Computed values

In the lab, unstrained SnPbO3 (Fd-3m) shows a volume of 15.39 Å³/atom (diffraction). DFT-PBEsol gives SnPbO3 (space group Amm2) (-2.4% biaxial strain in the (001) plane) a volume of 13.4 Å³ per atom. EAM (force field) predicts that rhombohedral PtCu6 (space group R-3m, no. 166) has a volume of 12.1 Å³ per atom. DFT-PBE predicts that BaNi2PAs (space group P4mm) (spins ferromagnetic) has a volume of 19.4 Å³ per atom. In experiments on SiC (F-43m), the volume is 10.35 Å³/atom (diffraction). PET-OMat-S (machine-learned potential) predicts that 3C-SiC (space group F-43m) has a volume of 10.5 Å³ per atom.